First-principles data

1. TaNb7 [I4/mmm]: DFT (r2SCAN) lowest optical phonon at the zone centre (negative if imaginary) 98.48 cm⁻¹
2. molybdenum trisulfide (MoS3) [Pnma]: DFT-LDA computed band gap 0.63 eV
3. YScCu2O4 [P-3m1], -1.2% biaxial strain in the (0001) plane: LDA+U computed band gap 2.85 eV
4. Ga6AlP6As [R3m], at 1 GPa: DFT (PBEsol) computed smallest direct gap 1.334 eV
5. Pb3CdSe2Te2 [R-3m], +1.5% biaxial strain in the (11-20) plane, other dimensions held: DFT (r2SCAN) mean distance to the nearest neighbour 3.099 Å, shortest distance from Pb to its first shell of neighbours 3.113 Å, longest distance from Pb to its first shell of neighbours 3.277 Å
6. In3AsS3 [Cm], -0.75% biaxial strain in the (010) plane: DFT (PBEsol) computed smallest direct gap 0.400 eV
7. SnSi4Ge4C [Cm], +2.25% biaxial strain in the (100) plane: r2SCANh+SOC volume 20.5 Å³/atom
8. PbZn7O8 [P3m1]: hybrid DFT (HSE06) (remark: doubtful: it includes the strain energy of another functional's geometry) formation energy -1.42 eV/atom
9. Au6ZnGa [P-6m2]: DFT (r2SCAN) density of states within about 0.2 eV of the Fermi level 0.309 states/eV per atom
10. Ba2TiRuO6 [P4/mmm]: DFT (PBEsol) lowest optical phonon at the zone centre (negative if imaginary) 66.55 cm⁻¹
11. NbSnSe4 [C2/m], on the lattice of NbSnS4: DFT-LDA density of states within about 0.2 eV of the Fermi level 0.378 states/eV per atom
12. Ti2HfMoC4 [C2/m], +0.75% biaxial strain in the (001) plane: DFT (r2SCAN) longest distance from Mo to its first shell of neighbours 2.221 Å, strain normal to the (001) plane -0.371 %
13. CrPt4 [I4/m]: SevenNet-l3i5 (machine-learned potential) (remark: not the ground state) shear modulus (Hill average) 61.61 GPa, Young's modulus (Hill average) 168.2 GPa, elastic constant C11 281.9 GPa, elastic constant C12 162.3 GPa, elastic constant C13 183.9 GPa, elastic constant C33 249.8 GPa
14. NaMgSb [P4/nmm], -1% uniaxial strain along [110]: LAK volume 27.6 Å³/atom [lab value: unstrained NaMgSb (P4/nmm): volume = 27.57 Å³/atom (diffraction)]
15. Pd4Ag [R-3m], +2% uniaxial strain along [11-20]: DFT-LDA (remark: doubtful: the average over energy may be far from the value at the Fermi level itself, and can even change the other way) density of states within about 0.2 eV of the Fermi level 1.718 states/eV per atom
16. Mg5TeSe4 [Immm]: DFT (r2SCAN) transverse speed of sound in a polycrystal 3.145 km/s, elastic Debye temperature 372.1 K